Computed values

* SrPdP (space group P63/mmc, #194), (11-20) surface, film 6.1 angstroms in thickness: DFT-PBEsol vacuum work function 3.36 eV
* indium pyrosilicate (In2Si2O7) (space group C2/m, #12), Co_In, site fraction 1/6: hybrid DFT (HSE06) calculated largest energy gap near the Fermi level 3.014 eV, calculated energy of the lowest unoccupied state relative to the highest occupied state 3.014 eV, total spin moment per cell 4 μB, largest local magnetic moment (spin contribution) 3.236 μB
* ordered Hf0.5Ti0.5O2 (space group Pnc2, #30), Sc_Ti, site fraction 1/4: LAK total spin moment per cell 1 μB, largest local magnetic moment (spin contribution) 0.168 μB
* HfCu2Al (space group P63/mmc, #194): DFT (r2SCAN) a-axis lattice constant 4.178 Å, lattice constant c 7.915 Å
* monoclinic KO3Cl: DFT-PBEsol E_form -0.85 eV/atom [lab value: formation enthalpy = -397.7 kJ/mol (298.15 K, National Bureau of Standards evaluation of thermochemical measurements)]
* ordered CdTe0.125Se0.5S0.375 (space group P3m1, #156): DFT (r2SCAN) hole conductivity effective mass (directional harmonic mean) 0.311 m0, mixing enthalpy with respect to P3m1 Cd2SeS and P3m1 Cd2TeSe 2.283 meV per atom
* PrRuGe (space group P4/nmm, #129), (100) surface, film 4.2 angstroms in thickness: PBEsol+SOC vacuum work function 3.58 eV
* CdZn2S2Te (space group P3m1), (11-20) surface, 8.1 Å film: DFT-PBEsol ionisation energy 5.52 eV